First-principles data

formula & symmetry & functional & remark & result & measured \\
\hline
RaAl2F8 & I-42m & HSE06 & - & calculated direct band gap 9.20 eV & - \\
LiAl2Se3I & Cm, monoclinic & HSE06 & - & calculated direct band gap 2.90 eV & - \\
Li2Nd2Ti3O10 & P2_1/c, monoclinic & HSE06 & 4f levels left out & calculated direct band gap 3.96 eV & Li2Nd2Ti3O10 (I4/mmm): band gap 3.65 eV (powder) \\
KHBr2 & I4/mcm, tetragonal & HSE06 & - & calculated direct band gap 5.54 eV; crystal density 2.87 g cm⁻³ & - \\
magnesium dithiocyanate & C2/m, monoclinic & HSE06 & - & calculated direct band gap 5.55 eV & - \\
TeSe & P1 & r²SCAN+rVV10 & - & calculated direct band gap 0.70 eV & Se0.5Te0.5 (alloy, P3121): optical gap 0.75 eV (approximate, nominal composition, optical absorption) \\
LaAgSiS4 & Ama2, orthorhombic & HSE06 & - & calculated direct band gap 2.64 eV & band gap 2.62 eV (powder, diffuse reflectance) \\
rock-salt baria & - & r²SCAN+rVV10 & - & calculated direct band gap 2.27 eV & smallest direct gap 3.98 eV (NaCl type, single crystal, 2 K, direct gap at X point) \\
Rb2PbGeBr6 & Pc, monoclinic & HSE06 & - & calculated direct band gap 2.86 eV & - \\
Ba2SbI & P6_3/mmc, hexagonal & r²SCAN+rVV10 & - & calculated direct band gap 1.36 eV & - \\
tetragonal yttrium oxide fluoride & P4/nmm, tetragonal & HSE06 & - & calculated direct band gap 6.88 eV & YOF (R-3m): band gap 7.2 eV (powder) \\
sodium cyanide & Imm2, orthorhombic & HSE06 & - & calculated direct band gap 7.11 eV & - \\
NaAs3O4Cl2 & P1, triclinic & HSE06 & - & calculated direct band gap 4.14 eV & - \\
RbBrCl2 & Pnma, orthorhombic & r²SCAN+rVV10 & - & calculated direct band gap 2.90 eV & - \\
CsGaO2 & Pbca, orthorhombic & HSE06 & - & calculated direct band gap 4.99 eV & - \\
In2SCl3 & R-3m, rhombohedral & HSE06 & - & calculated direct band gap 2.09 eV & - \\